Calculated properties

According to AM05, a 2D sheet of PbZnTe₂ (biaxial in-plane strain ε = +0.5%) (remark: doubtful) has an electron affinity χ of 4.15 eV.

At the HSE06+D3(BJ)-ATM level, Nb₂TiVO₈ (space group Cm, monoclinic) shows a net spin moment of 0.17 μB/atom.

At the PBEsol level, CsCl-type MgPd (space group Pm3̄m, cubic) (uniaxial strain ∥ [001]: +1%) shows a volume of 15.5 Å3/atom. Experimentally, unstrained MgPd (Pm-3m) has a volume of 15.78 Å³/atom (diffraction).

According to LDA, copper(II) chloride (space group P3̄m1, trigonal) (remark: doubtful: it includes the strain energy of another functional's geometry) has a total-energy difference E − E_P4/mmm of -197.9 meV/atom.

At the PET-OMat-S (machine-learned potential) level, Hf₃VO₈ (space group Immm, orthorhombic) shows a volume of 12.1 Å3/atom.

At the MACE-MPA-0+D3(BJ) (machine-learned potential) level, Zn₂GeSnO₆ (space group R3, rhombohedral) shows a Hill-averaged shear modulus G_H of 49.56 GPa, a Hill-averaged Young's modulus of 134.9 GPa, an elastic constant C11 of 300.1 GPa, an elastic constant C12 of 146.7 GPa, an elastic constant C13 of 92.43 GPa and an elastic constant C33 of 226.2 GPa.

According to LDA, InAgS (space group Cmme, orthorhombic) has a volume of 27.5 Å3/atom.

At the rev-vdW-DF2 level, 1T-PtS2 (space group P-3m1) (-1.2% biaxial strain in the (0001) plane) shows a lowest zone-center optical phonon frequency (negative if imaginary) of 292.0 cm-1.

According to PBE, hcp Sc (space group P63/mmc) has a near-Fermi-level density of states (DOS, window half-width ≈ 0.2 eV) of 2.001 states/eV per atom and an average band velocity magnitude at E_F of 2.346 10⁵ m/s.

At the PBE level, bismuth antimonate (space group Cmmm, orthorhombic) (under 12 GPa pressure) shows a volume of 13.7 Å3/atom. Experimentally, BiSbO4 (C2/c) at ambient pressure has a volume of 12.86 Å³/atom (293 K, diffraction).

At the r2SCAN level, galena (lead sulfide) (space group Fm3̄m, cubic) shows a bulk elastic modulus of 61 GPa. When it is measured, the bulk modulus is 62.2 GPa (galena, single crystal, 298 K, from single-crystal elastic constants).

According to PBEsol, HfN (space group Fm-3m) (on the lattice of TiN) (remark: without LO-TO splitting) has a highest phonon wavenumber at q = 0 (without LO–TO splitting) of 715 cm-1.

According to PBE, Hf₂CN (space group R3̄m, rhombohedral) (ε = +1% along [100], all other strain components zero) has an average nearest-neighbor distance ⟨d_NN⟩ of 2.296 Å, a shortest Hf–X distance (X in the first shell) of 2.290 Å and a maximum first-shell bond length around hafnium of 2.328 Å.

At the PET-MAD-S 1.6 (machine-learned potential) level, beryllium (space group P6₃/mmc, hexagonal) (-0.8% (0001) biaxial strain) shows a lowest zone-center optical phonon frequency (negative if imaginary) of 466.1 cm-1.

According to r2SCAN, As₂AlB₃N₆ (space group P3m1, trigonal) (under 8 GPa pressure) has a near-Fermi-level density of states (DOS, window half-width ≈ 0.4 eV) of 0.171 states/eV per atom.

According to PBE, 2H-YCuO₂ (space group P6₃/mmc, hexagonal) (under 6 GPa pressure) (remark: doubtful) has a direction-averaged hole mass m_h (harmonic mean) of 1.688 m0.

According to PBE+D3(BJ), Cs₂Zn₃N₂S (space group P6/mmm, hexagonal) (remark: doubtful: it includes the strain energy of another functional's geometry) has an E_f of -0.10 eV atom⁻¹.

At the HSEsol level, VNBr (space group Cmmm, orthorhombic) (under 6 GPa pressure) shows a theoretical band gap of 0.00 eV.

At the PBEsol level, ZrTiSi2 (space group P21/m) (-3% biaxial strain in the (100) plane) shows a unit-cell edge length a of 5.225 Å, a lattice parameter b of 3.586 Å, a lattice constant c of 6.533 Å, a density of 5.299 g/cm^3, an average nearest-neighbor distance ⟨d_NN⟩ of 2.488 Å and a shortest Si–X distance (X in the first shell) of 2.379 Å.

At the PBE level, copper scandium oxide (space group P6₃/mmc, hexagonal) (cell parameters taken from CuGaO₂) shows a theoretical band gap of 2.08 eV. As measured, unstrained CuScO2 (phase not stated) has a band gap of 3.5 eV.

At the r2SCAN level, Sn2Si (space group Imma) shows a maximum first-shell bond length around tin of 2.786 Å.

At the GW (G0W0 from PBEsol) level, YScSi₂O₇ (space group C2, monoclinic) shows a theoretical band gap of 7.47 eV.

According to HSE06@PBE, HfZrO4 (space group R-3m) has a theoretical lowest direct bandgap of 5.541 eV.

At the PET-OMAD-S (machine-learned potential) level, Sr₃HfTiO₇ (space group I4mm, tetragonal) (ε = +2.4% along [100], all other strain components zero) shows a strain-induced change in total energy of 6.548 meV/atom and a σ (uniaxial, tension positive) of 6.151 GPa.

At the PBE+U level, TlNb₂VO₈ (space group C2/c, monoclinic) shows a maximum local spin moment of 1.850 μ_B.

At the PBE level, CoMo (space group P6̄m2, hexagonal) shows a net spin moment of 0.23 μB/atom.

According to PBE, sphalerite zinc telluride (-0.5% (001) biaxial strain) has a density of 5.464 g/cm^3, an average nearest-neighbor distance ⟨d_NN⟩ of 2.671 Å, a shortest Zn–X distance (X in the first shell) of 2.671 Å, a maximum first-shell bond length around zinc of 2.671 Å and an ε_⊥ (normal to the (001) plane) of 0.545 %. As measured, unstrained ZnTe (F-43m) has a density of 5.636 g/cm³ (300 K).

At the PBE level, Ti₂CN (space group P4/mmm, tetragonal) (cell parameters taken from Zr₂CN) shows a bulk elastic modulus of 76 GPa.

At the PBEsol level, tin dioxide (space group Pbcn, orthorhombic) (cell parameters taken from PbO₂) shows a bulk elastic modulus of 84 GPa. In experiments on unstrained SnO2 (Pbcn), the bulk modulus is 208 GPa (powder, X-ray diffraction in a diamond anvil cell).

At the CHGNet 0.3.0 (machine-learned potential) level, MgZnO2 (space group R-3m) (-1.2% biaxial strain in the (0001) plane) shows a volume of 9.7 Å3/atom.

According to PBE, Ba₂ZrSnO₆ (space group P4/mmm, tetragonal) has a bulk elastic modulus of 143 GPa.

According to vdW-DF-cx, ScB₃Sb₄ (space group Imm2, orthorhombic) (under 3 GPa pressure) has a near-Fermi-level density of states (DOS, window half-width ≈ 0.2 eV) of 0.528 states/eV per atom.